At the r2SCAN+rVV10 level, wurtzite MgS (space group P63mc) shows a hole self-trapping energy of 0.32 eV and a depth of the self-trapped hole's level of 1.77 eV.

According to the study of a defect (r2SCAN, against HSE06's band edges), Zn_{Bi} in ZrBi₂O₅ (space group Pnma, no. 62) has a defect's formation energy in mid-gap, under the growth that favours it of 0.38 eV.

At the r2SCAN+rVV10 level, SnAu₂TeS₂ (space group Imm2, no. 44) shows a shear modulus of 13 GPa and a Young's modulus of 36 GPa.

According to r2SCANh, TlBi24Ga7O48 (space group Cm) has a calculated band gap with spin-orbit coupling of 2.92 eV, a density of 8.66 g/cm³ and an energy above competing phases of 71 meV/atom.

According to r2SCAN+U, V₂InO₅ (space group Cmcm, no. 63) has a density of 5.08 g/cm³, an energy above competing phases of 50 meV/atom and a states at Fermi level of 0.20 per eV per atom.

According to r2SCAN, against HSE06's band edges, a vanadium atom occupying an Al lattice site in AlCdCuS₃ (space group Cm, no. 8) has a defect's acceptor level, above the valence-band top of 1.69 eV, a defect's deepest level, from the nearer band edge of 0.24 eV, a peak of the defect's emission of 1.31 eV and a defect's classical barrier to capture of 1.15 eV.

According to DD-RSH-CAM, orthorhombic barium disilicide has a calculated band gap by DD-RSH-CAM of 1.26 eV. When it is measured, the band gap is 1.24 eV (diffuse reflectance).

At the r2SCAN+rVV10 level, Ag3PSe4 (space group Pmn21) shows a density of 5.86 g/cm³, an energy above competing phases of 15 meV/atom and a cohesive energy of 3.12 eV/atom.